MgGa2S4 (C2/c): calculated and measured properties

### Volume
| source | value | notes |
|---|---|---|
| DFT (LDA) | 19.91 Å³/atom | calculated |
| DFT-r2SCAN | 21.06 Å³/atom | calculated |
| HSEsol | 20.56 Å³/atom | calculated |
| revPBE | 22.6 Å³/atom | calculated |
| r2SCAN0 | 20.83 Å³/atom | calculated |
| BLYP | 22.99 Å³/atom | calculated |
| B3LYP | 22.2 Å³/atom | calculated |
| r2SCAN+rVV10 | 20.67 Å³/atom | calculated |
| PBE+D3 | 20.58 Å³/atom | calculated |
| DFT-PBE | 21.79 Å³/atom | calculated |
| DFT-HSE06 | 21.27 Å³/atom | calculated |
| PBE0 | 21.22 Å³/atom | calculated |
| DFT-PBEsol | 20.73 Å³/atom | calculated |
| r2SCANh | 20.97 Å³/atom | calculated |
| measured | 20.81 Å³/atom | diffraction |